Computed values

| compound | space group | case | lab value | theory | remark | result |
|---|---|---|---|---|---|---|
| orthorhombic ZnP$_2$ | Pna2$_1$, No. 33 | at 10 GPa | ZnP2 (P21/c) at ambient pressure: hole mass 4.27 m_e (along a, exciton reflectivity and transmission spectra) | PBEsol | - | harmonic mean of the directional hole effective masses 0.356 m0 |
| cubic PbCa$_3$O$_4$ | Pm$\bar{3}$m, No. 221 | - | - | r2SCAN | - | harmonic mean of the directional hole effective masses 0.136 m0; Voigt–Reuss–Hill shear modulus 64.47 GPa; VRH Young's modulus 162.2 GPa; elastic stiffness c11 210.9 GPa; elastic stiffness c12 61.95 GPa |
| triclinic C$_4$H$_{12}$F$_4$O$_2$Se$_2$Sn$_2$ | P$\bar{1}$, No. 2 | at 2 GPa | - | r²SCAN+D3(BJ) | - | harmonic mean of the directional hole effective masses 1.893 m0 |
| orthorhombic MgCaSTe | Amm2, No. 38 | - | - | vdW-DF-cx | - | harmonic mean of the directional hole effective masses 0.336 m0 |
| rhombohedral CaAl$_2$ZrO$_6$ | R3, No. 146 | - | - | GAM | - | harmonic mean of the directional hole effective masses 1.994 m0 |
| Na2AlGaSSe3 | P1 | - | - | TM | - | harmonic mean of the directional hole effective masses 0.630 m0 |
| monoclinic SnPt$_3$S$_8$ | C2/m, No. 12 | -1.2% biaxial strain in the (100) plane | - | LDA | doubtful | harmonic mean of the directional hole effective masses 0.905 m0 |
| monoclinic SnHfO$_4$ | Cc, No. 9 | - | - | LDA | doubtful | harmonic mean of the directional hole effective masses 4.353 m0 |
| rhombohedral InGaZnO$_4$ | R3m, No. 160 | -1.5% biaxial strain in the (11-20) plane | - | GAM | doubtful | harmonic mean of the directional hole effective masses 1.275 m0 |
| beta-Zn$_2$V$_2$O$_7$ | C2/m, No. 12 | +3.6% shear strain between [010] and [100] | - | r2SCAN | doubtful | harmonic mean of the directional hole effective masses 2.381 m0 |
| tetragonal Nb$_2$Co$_2$GaBi | I$\bar{4}$2d, No. 122 | - | - | vdW-DF2 | - | harmonic mean of the directional hole effective masses 0.765 m0 |
| triclinic C$_2$Cl$_{16}$Si$_6$ | P$\bar{1}$, No. 2 | at 4.5 GPa | - | r²SCAN+D3(BJ) | doubtful | harmonic mean of the directional hole effective masses 2.417 m0 |
| trigonal ordered Si$_{0.5}$Sn$_{0.5}$ | P3m1, No. 156 | -2.25% biaxial strain in the (0001) plane, other dimensions held | - | r2SCAN | - | harmonic mean of the directional hole effective masses 0.154 m0; elastic strain energy 14.93 meV atom⁻¹; average of the two in-plane principal stresses (tension taken as positive) -4.101 GPa |
| trigonal SrHfTeO$_6$ | P312, No. 149 | - | - | mBJ | doubtful | harmonic mean of the directional hole effective masses 7.518 m0 |
| Pb3HgZn3S7 | R3m | - | - | r2SCAN | - | harmonic mean of the directional hole effective masses 0.465 m0 |
| CaRhO6Br | P312 | - | - | EV93 | - | harmonic mean of the directional hole effective masses 1.789 m0 |